Simulation summary

According to PBEsol, Al2Sr3O6 [I4/mmm] has a bulk modulus of 131 GPa.

At the SevenNet-0 (machine-learned potential) level, Ag4HClBr2 [P2/m] shows a formation energy of -0.23 eV/atom.

At the BLYP level, HgBa2P2 [I4/mmm] shows an elastic constant C44 of -4.25 GPa.

In the lab, As2Se3 (amorphous) shows an optical gap of 1.75 eV (approximate). At the PBE0 level, As2Se3 [Pnma] (remark: doubtful: the k-mesh, or the interpolation on it, may be too coarse) shows a calculated band gap of 1.71 eV.

According to HSE06, chalcopyrite SnZnN2 [I-42d] has a lowest optical phonon at the zone centre (negative if imaginary) of 147.1 cm⁻¹.

At the r2SCAN level, Ca2NbO3 [C2/m] shows a bulk modulus of 162 GPa.

In experiments on CaCO3 (calcite, R-3c), the highest zone-centre phonon is 1440 cm⁻¹ (powder, film, micro-Raman). According to PBEsol, calcite CaCO3 [R-3c] (at 2.5 GPa) (remark: without LO-TO splitting) has a highest zone-center phonon frequency of 1447 cm-1.

At the rev-vdW-DF2 level, SnGeSTe [Pm] (+1% isotropic strain within the (100) plane) shows a volume of 29.3 Å³/atom.

Experiment gives unstrained Al (Fm-3m) a band gap of 0 eV (a metal, no gap). According to HSE06, face-centered cubic Al (-3.6% uniaxial deformation along [111], cell otherwise fixed) has a calculated band gap of 0.00 eV.

According to AM05, Li2SiN2 [I4/mmm] (remark: without LO-TO splitting) has a highest zone-center phonon frequency of 1230 cm-1.

At the LDA level, monoclinic TaInO4 shows a calculated smallest direct gap of 3.756 eV.

In experiments on Ni4Mo (phase not stated), the band gap is 0 eV (metallic, no gap). According to WC, Ni4Mo [R-3m] has a calculated band gap of 0.00 eV.

According to HSE06, ZrMgTeO6 [P312] has a calculated smallest direct gap of 4.354 eV.

According to r2SCAN, PdCaO3 [P6_322] has a volume of 13.5 Å³/atom.

According to PBEsol, SnSiGe4N8 [Pm] (remark: doubtful) has a hole mass (harmonic mean over directions) of 3.752 m_e.

According to PBEsol, Pt2Tl4S2TeSe [Cm] has a lowest optical phonon at the zone centre (negative if imaginary) of 17.99 cm⁻¹.

According to PBEsol+U+SOC, Ir2Ru2EuBaGe4 [C222] (remark: doubtful: it includes the strain energy of another functional's geometry) has an energy of mixing from BaRuIrGe2 and EuRuIrGe2 in the I-4m2 structure of 14.03 meV/atom.

At the BLYP level, RhPt5 [C2/m] shows a density of states within about 0.2 eV of the Fermi level of 2.136 states/eV per atom.

According to MS2, Be5Pt [F-43m] (-1.2% biaxial strain in the (001) plane) has an energy relative to the unstrained cell of 3.933 meV/atom and a mean in-plane stress, positive in tension of -5.704 GPa.

At the HSE06 level, Sr2AsI [R-3m] (uniaxial strain ε = +3% along [1-100]) shows a mean transverse strain of -0.710 %.

According to r2SCAN, ordered In0.625Al0.375Sb [R3m] has a volume of 33.0 Å³/atom.

At the r2SCAN level, ordered Cd0.2Zn0.8S [R3m] (under +1.8% shear between [0001] and [11-20]) shows an energy relative to the unstrained cell of 0.511 meV/atom and a shear stress of 0.440 GPa.

In the lab, unstrained Lu2C3N6 (R-3c) shows a = 6.267, c = 29.367 Å (293 K, diffraction). According to r2SCAN, Lu2C3N6 [R-3c] (uniaxial strain ε = +0.8% along [1-100]) has a lattice constant c of 29.43 Å, a density of 4.658 g/cm³, a mean distance to the nearest neighbour of 1.413 Å, a shortest distance from N to its first shell of neighbours of 1.221 Å, a longest distance from N to its first shell of neighbours of 1.222 Å and a mean transverse strain of -0.260 %.

According to HSE06, CdPb3Se4 [C2/m] (-2.25% isotropic strain within the (010) plane) (remark: doubtful: the k-points may have missed a band edge, or a crossing of bands) has a calculated band gap of 1.20 eV.